cubic KTaO3, under biaxial strain of +2.4% in the (111) plane by DFT-PBEsol -> unit cell dimension a 4.031 angstrom, mass per unit volume 6.804 g/cm3, mean NN distance 2.174 angstrom, shortest bond length from K to its first coordination sphere 2.810 angstrom, longest K–neighbour distance in the first coordination sphere 2.890 angstrom, strain perpendicular to the (111) plane -1.871 %; vs measured: unstrained KTaO3 (Pm-3m): a = 3.989 Å (single crystal); unstrained KTaO3 (cubic perovskite, Pm-3m): density = 7.012 g/cm³
In3As2Sb (No. 44) by PET-OMat-S (machine-learned potential) -> bulk modulus B 43 GPa
Y2HfSiO7 (Cm), -0.5% uniaxial strain along [001] by DFT-PBE -> electron effective mass m* 0.50 mₑ
Pb2HgS3 (lead mercury sulfide) (No. 164) by rSCAN (remark: doubtful: it includes the strain energy of another functional's geometry) -> E_f -0.47 eV per atom
Au-Ag-In-Bi compound Au3Ag2In2Bi3 (No. 12) by DFT-PBE -> volume 25.4 Å^3/atom
zinc-blende CuCl (F-43m) by rev-vdW-DF2 -> volume 19.6 Å^3/atom; vs measured: volume = 19.90 Å³/atom (diffraction)
CrCl3 (chromium chloride), atomically thin sheet by DFT-PBEsol -> lowest zone-centre optic mode frequency (negative when imaginary) 106.9 cm⁻¹
ordered InGa0.5Al0.5S3 (No. 187) by DFT-PBE -> VRH shear modulus G 29.08 GPa, E_Hill 77.17 GPa, C11 107.8 GPa, C12 72.79 GPa, C13 42.46 GPa
Mn-Fe-Pd-Ni compound MnFePdNi9 (No. 99) by PET-OMat-S (machine-learned potential) -> E_f -0.06 eV per atom
InAlO3 (indium aluminum oxide) (No. 194), +1% [0001] uniaxial strain by PET-OMat-S (machine-learned potential) (remark: without LO-TO splitting) -> highest optical phonon frequency at Γ 726 cm⁻¹
WSi2 (tungsten silicide) (No. 225) by DFT-PBE -> volume 17.0 Å^3/atom; vs measured: WSi2 (I4/mmm): volume = 13.48 Å³/atom (diffraction)
simple cubic Bi (No. 221) by DFT-PBEsol -> volume 33.5 Å^3/atom; vs measured: Bi (R-3m): volume = 35.38 Å³/atom (diffraction)